First-principles data

When C₁₁H₉O₁₀ [P3̄, No. 147] is calculated with r2SCAN, the calculated density is 1.38 g/cc, the formation energy ΔE_cp relative to the most competing phases is 103 meV per atom and the atomisation energy per atom is 5.18 eV/atom.
When Mn2FeNbO6 [R3] is calculated with r²SCAN+U, the formation energy is -2.30 eV/atom.
When the (1 1 0) face of Pa₃Ce [Pm3̄m, No. 221] is calculated with PBE, the E_surf is 1.55 J/m2.
We ran r²SCAN+U, scaled to measurement on MgSrF₄ [Cmc2₁, No. 36] and found that its r²SCAN+U emission energy E_em of Mn²⁺ is 1.95 eV.
We ran r2SCAN on RhCuO₂ [P6₃/mmc, No. 194] and found that its formation energy is -0.80 eV/atom.
When YSF [P3̄m1, No. 164] is calculated with r2SCAN, the calculated density is 3.97 g/cc, the formation energy ΔE_cp relative to the most competing phases is 32 meV per atom and the atomisation energy per atom is 5.97 eV/atom. In experiments on YSF (hexagonal β, P63/mmc), the density is 3.97 g/cm³ (X-ray density).
We ran the study of doping limits (r²SCAN, against HSE06's band edges) on CuH [P63mc] and found that its E_F − E_V at the p-type doping limit is -0.76 eV and its CBM energy minus n-type Fermi-level pinning energy is 0.74 eV.
When PbZr3Si4O16 [P-4m2] is calculated with r²SCAN+rVV10, the formation energy is -3.10 eV/atom.
We ran PBE on the (10-11) surface of SrCu2 [P6/mmm] and found that its WF is 3.08 eV.
When cubic perovskite SrCsCl₃ is calculated with r2SCAN, the calculated band gap is 5.75 eV.
We ran RPBE on Lu2Pd [I4/mmm] (compare: structure) and found that its GGA-RPBE atomic volume is 24.89 Å3/atom and its RPBE formation energy is -0.563 eV/atom.
When Zn₃Rb₂O₄ [C2/c, No. 15] is calculated with HSE06, the calculated smallest valence-to-conduction band separation at the same k-point is 3.20 eV.
We ran r²SCAN+rVV10 on the (11-20) surface of Mg2GaSbO6 [R3] (against: GaAs) and found that its ionization potential (semilocal DFT) is 8.32 eV and its electron affinity χ from a semilocal functional is 4.84 eV.
When Hf₃TlS₆ [P6̄2m, No. 189] is calculated with r2SCAN, the formation energy is -1.62 eV/atom.
When GaZrPd₂ [Fm3̄m, No. 225] is calculated with r2SCAN, the V/N is 16.5 Å3/atom.
When the (0 0 1) face of InMo₂Ta₇ [P4/nmm, No. 129] is calculated with r²SCAN+rVV10, the E_surf is 0.52 J/m2.
When the (1 0 3) face of Pd₂CaGe₂ [I4/mmm, No. 139] is calculated with r²SCAN+rVV10, the WF is 4.07 eV.
We ran PBE on the (101̄7) face of La₂PTe [R3̄m, No. 166] and found that its WF is 3.25 eV.
We ran r2SCAN on Ga₃Ni₂ [P3̄m1, No. 164] (face: (0 0 1)) and found that its average surface energy of the equilibrium crystal shape is 1.41 J/m2, its particle flatness (Wulff model) is 1, its elongation of the equilibrium crystal habit is 1.12, its ΔE_f (5 nm particle) is -0.268 eV/atom and its area fraction of {0001} facets in the Wulff shape is 7 %.
When CuSiBS₄ [I4̄, No. 82] is calculated with r²SCAN+rVV10, the V/N is 16.6 Å3/atom.
When CsKSi2H6 [R-3m] is calculated with PBE, the V/N is 21.8 Å3/atom.
We ran r²SCAN+rVV10 on Al₃ZnAs₃I₂ [C222₁, No. 20] and found that its magnetic moment per atom is 0.00 Bohr magnetons per atom.
When the (0 0 1) face of RuCsAs [P4/nmm, No. 129] is calculated with PBE, the E_surf is 0.05 J/m2.
When full-Heusler TiFe₂Si is calculated with HSE06, the calculated band gap is 1.93 eV. In experiments on TiFe2Si (full Heusler L2_1, Fm-3m), the band gap is 0.4 eV (film, 300 K, optical absorption).